DFT results

formula  space group  system  theory  remark  result  measured
hafnium tantalum carbide (HfTa3C4)  Pm-3m  at a pressure of 2.5 GPa  DFT-r2SCAN  -  mean atomic volume 11.3 Å3/atom  -
Au-Ag-Cu compound AuAgCu2  P4/mmm  -  PET-OMAD-S (machine-learned potential)  -  elastic stiffness constant C44 71.34 GPa; Poisson's ratio from the Hill-averaged bulk and shear moduli 0.372; polycrystalline P-wave velocity 3.928 km/s; aggregate shear-wave velocity V_S 1.774 km/s; Debye temperature from elastic constants 246.6 K  -
ZnAl2P2I2  C2  -  DFT-PBE  -  hole conductivity effective mass (directional harmonic mean) 0.739 m0  -
lead cadmium tin sulfide (PbCdSn2S4)  C2/m  (100) in-plane biaxial strain of -2.25%  DFT-PBEsol  -  strain-induced change in total energy 5.975 meV atom⁻¹; ⟨σ_∥⟩ (tension positive) -1.780 GPa  -
GaB3N2As2  Pmm2  -  rVV10  -  calculated E_g^dir 1.092 eV  -
potassium lanthanum titanium oxide (KLaTi2O6)  P4/mmm  P4/mmm-ordered, unlike-pair fraction 67%  DFT (LDA)  -  a-axis length 3.866 Å; unit-cell edge length c 7.687 Å; D_calc 5.345 g/cm³; average nearest-neighbor distance ⟨d_NN⟩ 2.082 Å  -
ordered Sn0.5Si0.5O2  P2  at a pressure of 6 GPa  DFT-PBEsol  -  calculated energy band gap 1.89 eV  -
LiFeS2O8  C2/m  (100) in-plane biaxial strain of +0.75%  PBE+U  -  highest spin magnetic moment among all atomic sites 4.176 μB  unstrained LiFeS2O8 (P21/c): ordered moment 4.33 μB (for Fe, 1.85 K, neutron powder diffraction)
lutetium cobalt germanide (Lu2CoGe2)  C2/m  -  DFT-PBE  -  highest spin magnetic moment among all atomic sites 0.000 μB  -
ZrNbN2  P-6m2  +1% biaxial strain in the (0001) plane, other dimensions held  MACE-MPA-0 (machine-learned potential)  without LO-TO splitting  highest-frequency Γ mode without LO–TO splitting 613 cm^-1  -
lanthanum yttrium oxide (La5YO9)  P3m1  -  MACE-MPA-0 (machine-learned potential)  -  Hill-averaged shear modulus G_H 28.01 GPa; modulus of elasticity (Hill average) 77.46 GPa; elastic stiffness constant C11 182.9 GPa; elastic stiffness constant C12 119.8 GPa; elastic stiffness constant C13 75.72 GPa; elastic stiffness constant C33 124.8 GPa  -
Pt-Ni-Al compound PtNi3Al4  P4/mmm  (001) in-plane biaxial strain of +0.8%  DFT-PBEsol  doubtful: it includes the strain energy of another functional's geometry  strain-induced change in total energy 1.561 meV atom⁻¹  -
alpha-MgCl2  R-3m  -  HSE06@PBE  -  calculated E_g^dir 6.933 eV  band gap 9.2 eV
ruthenium cobalt boride (RuCoB2)  P21/m  -  MACE-MPA-0 (machine-learned potential)  doubtful: it relaxed to a cell whose proportions differ from the given one's by over 8%  lowest optical phonon frequency at Γ (imaginary shown as negative) 115.9 cm^-1  -
α-SnS  Pnma  -  rVV10  -  Hill-averaged shear modulus G_H 17.86 GPa; modulus of elasticity (Hill average) 45.03 GPa; Poisson's ratio from the Hill-averaged bulk and shear moduli 0.260  shear modulus 14.5 GPa (ultrasonic pulse echo), Young's modulus 39.6 GPa (ultrasonic pulse echo), Poisson's ratio 0.251 (polycrystal, 97% dense, ultrasonic longitudinal and transverse speeds)
ordered Sc0.8Al0.2N  I4/mmm  -  PET-OMAD-S (machine-learned potential)  -  lowest optical phonon frequency at Γ (imaginary shown as negative) 81.82 cm^-1  -